Calculated properties

r2SCAN gives ordered CdSe0.4Te0.6 (space group Cm) a conduction-band effective mass of 0.09 m₀.
PBEsol gives Be3NF3 (space group Pm-3m) an E_f of -2.15 eV/atom.
PBEsol gives AgCuAl (space group P3m1) (+2.4% uniaxial strain along [0001]) a lattice constant a of 2.792 angstrom, a c-axis lattice parameter of 6.562 angstrom, a mass per unit volume of 7.438 g/cm3, a mean distance to the closest neighbouring atom of 2.634 angstrom, a shortest Al–X distance (X in the first shell) of 2.573 angstrom and a longest Al bond length in the first coordination shell of 2.826 angstrom.
PBEsol predicts that Ti4CoNi3Si4 (titanium cobalt nickel silicide) (space group Pm) has a density of states within about 0.4 eV of the Fermi energy of 0.654 states/eV per atom.
RPBE predicts that ZrCo2NiGe4 (space group Pm) (on the lattice of ZrPt2NiGe4) has a density of states within about 0.2 eV of the Fermi energy of 0.604 states/eV per atom.
PET-OMat-S (machine-learned potential) gives Pd2PSb2Br (space group P2_1) an E_f of -0.30 eV/atom.
HSEsol predicts that VSnTe4 (space group P2/m) (remark: not the ground state) has a computed band gap of 0.00 eV.
GW (G₀W₀@PBE) predicts that rhombohedral germanium(II) selenide (+1% biaxial strain in the (0001) plane) (remark: doubtful: the gap is so narrow that the bands may be crossed or inverted) has a computed band gap of 0.14 eV. In experiments on unstrained GeSe (Pnma), the band gap is 1.2 eV (optical).
HSE06@PBE predicts that LaAgSeTe (space group R3m) (at 1 GPa) (remark: doubtful: the cells may differ in a second way, such as a distortion that only some of them made, so their differences needn't come from the stated change) has a computed minimum direct band gap of 1.852 eV.
PW91 predicts that wurtzite gallium monophosphide (+0.8% uniaxial strain along [11-20]) has a harmonic mean of the directional hole effective masses of 0.259 m₀. When unstrained GaP (zincblende, F-43m) is measured, the hole mass is 0.5 m_e (300 K).
PW91 predicts that RhPtAl2 (space group P4/mmm) (-2.25% biaxial strain in the (001) plane) has a mean atomic volume of 14.2 Å^3/atom.
PBEsol gives lithium tetrathiophosphate (space group I-42m) (+1% uniaxial strain along [110]) a lattice constant a of 5.574 angstrom, a c-axis lattice parameter of 9.882 angstrom, a mass per unit volume of 1.948 g/cm3, a mean distance to the closest neighbouring atom of 2.195 angstrom, a shortest P–X distance (X in the first shell) of 2.054 angstrom and a longest P bond length in the first coordination shell of 2.055 angstrom.
AM05 gives ThC12 (thorium carbide) (space group Fm-3m) (on the lattice of ThB12) a density of states within about 0.4 eV of the Fermi energy of 0.319 states/eV per atom.
PBEsol predicts that MgZnO2 (space group R-3m) has an ε(0) of 16.3.
mBJ predicts that MgZn2S3 (magnesium zinc sulfide) (space group P3m1) has a computed band gap of 4.08 eV.
r²SCAN+D3(BJ) predicts that ordered Mg0.125Zn0.875O (space group Pm) (-0.8% uniaxial strain along [010]) has a computed band gap of 1.40 eV.